Simulation summary

Q: What does revPBE give for NbSbO4 in Pna21?
A: The volume per atom is 14.8 Å3/atom.
Experiment gives it a volume of 13.47 Å³/atom (diffraction).

Task: estimate the G₀W₀@PBE result for wurtzite MgTe (at the r2SCAN+rVV10 geometry).
Answer: calculated smallest valence-to-conduction band separation at the same k-point 3.80 eV
In experiments on MgTe (P63mc), the band gap is 3.49 eV (β, wurtzite, direct).

Q: What does rVV10 give for Ba4Au3Ge20 in Pm-3n?
A: The volume per atom is 25.1 Å3/atom.
In the lab, Ba4Au3Ge20 (Pm-3n) shows a volume of 23.32 Å³/atom (diffraction).

Task: estimate the r2SCAN meta-GGA result for yellow-phase CsSnI₃.
Answer: formation energy per atom -1.07 eV/atom